Calculated properties

formula  space group  system  theory  remark  result  lab value
GaAlS3  R-3, rhombohedral  Si at the Ga position, 12.5% Si  PBE  doubtful  M_tot per cell 0.250 Bohr magnetons; largest local magnetic moment (spin contribution) 0.048 Bohr magnetons  -
MnFeCo  Fmm2, orthorhombic  -  PBEsol  doubtful  net spin moment 1.71 μB per atom  -
BiSbSe2Te  R3m  sheet, 1 layer  rVV10  -  m_h* (harmonic average over directions) 0.507 m0  -
diamond cubic Si  Fd-3m, cubic  -  SevenNet-l3i5 (machine-learned potential)  -  G_VRH 48.13 GPa; polycrystalline Young's modulus (Hill) 123.0 GPa; elastic stiffness c11 141.9 GPa; elastic stiffness c12 67.77 GPa; elastic stiffness c44 57.34 GPa; Poisson's ratio from the Hill-averaged bulk and shear moduli 0.278  shear modulus 66.5 GPa, Young's modulus 160 GPa (300 K, nominal value), C11 165.78 GPa (single crystal, 298 K), C12 63.94 GPa (cubic, single crystal, 298 K), C44 79.56 GPa (cubic, single crystal), Poisson's ratio 0.27 (single crystal, in (100) plane)
GeSiCSn  R3m, rhombohedral  neutral Si vacancy, 28-atom cell, from the pure elements  PET-OMat-S (machine-learned potential)  -  formation energy E_f 2.40 eV  -
Sb2Te3  R-3m  -  PET-MAD-S 1.6+D3(BJ) (machine-learned potential)  -  atomic volume 32.9 Å3/atom  volume 31.24 Å³/atom (diffraction)
ordered BiSbSe1.5Te1.5  C2/m, monoclinic  -  MACE-MPA-0+D3(BJ) (machine-learned potential)  -  minimum optical phonon frequency ω_min at the Γ point (imaginary modes negative) 43.98 cm-1  -
rutile GeO2  P42/mnm  (001) surface, 4.4 Å film  PBEsol  -  EA 6.35 eV  -
NaKCl2  R-3m  (11-20) surface, 4.3 Å film  PBE  -  ionization potential (IP) 6.22 eV  -
MgScGaO4  R3m  neutral Sc-on-Mg antisite, 28-atom cell, from the pure elements  PBEsol  -  formation energy E_f -0.41 eV  -
TiTaSi4  F222  neutral Ti-on-Ta antisite, 36-atom cell, from the pure elements  MACE-MPA-0 (machine-learned potential)  -  formation energy E_f -0.29 eV  -
HfSSe  P3m1, trigonal  sheet, 1 layer  r²SCAN+rVV10  doubtful  EA 4.95 eV  -
MnBiSbTe4  -  neutral Te vacancy (next to 3 Mn and 3 Sb) in a sheet, 28-atom cell  PBEsol  doubtful: the moment doesn't fit the electron count, so bands are partly filled on this k-mesh  computed energy of the lowest unoccupied state relative to the highest occupied state 0.000 eV  -
ScIn3Al2N6  Cm, monoclinic  neutral N self-interstitial, 36-atom cell  PBEsol  -  computed largest gap near E_F 0.319 eV; computed energy of the lowest unoccupied state relative to the highest occupied state 0.319 eV  -
periclase (MgO)  -  (001)-oriented surface, 6.3 Å film  HSE03  -  EA 1.56 eV  MgO (Fm-3m): electron affinity 1 eV
Au3Cu3Sn2  Amm2, orthorhombic  neutral Sn vacancy (site 2 of 2), 32-atom cell  PBEsol  -  average DOS within approximately ±0.4 eV of the Fermi level 0.292 states/eV per atom  -
Bi2Te3  R-3m, rhombohedral  sheet, 1 layer  PBEsol0  -  computed band-gap energy 2.09 eV  Bi2Te3 (R-3m): band gap 0.5 eV (film, 1 layer, In situ ARPES)
FeTeS  Pmn21, orthorhombic  -  PET-OMat-S (machine-learned potential)  -  G_VRH 76.60 GPa; polycrystalline Young's modulus (Hill) 186.3 GPa; Poisson's ratio from the Hill-averaged bulk and shear moduli 0.216; v_L (polycrystal) 5.552 km s⁻¹; S-wave velocity of the polycrystalline material 3.342 km s⁻¹; Θ_D (elastic) 424.7 K  -
NbMo3S8  Pmm2, orthorhombic  neutral S vacancy (site 3 of 4), 24-atom cell  PBE+D3(BJ)  -  average DOS within approximately ±0.4 eV of the Fermi level 0.207 states/eV per atom  -
AlB2P3  Cmc21, orthorhombic  neutral B vacancy, 72-atom cell  PBE  -  mean outward displacement of first-shell atoms from the defect site 0.002 Å; maximum host-atom displacement Δr_max 0.107 Å  -
AlInGa2O6  R3  -  LDA  -  E_form -2.51 eV per atom  -
ordered Si0.5Ge0.5  Pmma, orthorhombic  -  PBE  -  computed band-gap energy 0.26 eV  Si0.5Ge0.5 (alloy, amorphous): optical gap 1.43 eV (film, hydrogenated a-Si,Ge:H, about 50 at.% Ge, magnetron sputtered, Tauc plot)
Ti2NbN3  I4/mmm, tetragonal  Bi at the Nb position, 1 in 5  PBEsol  -  average DOS within approximately ±0.4 eV of the Fermi level 0.440 states/eV per atom  -
AlCu  P-6m2, hexagonal  (11-20)-oriented surface, 9.7 Å film  vdW-DF-cx  -  vacuum work function 3.96 eV  -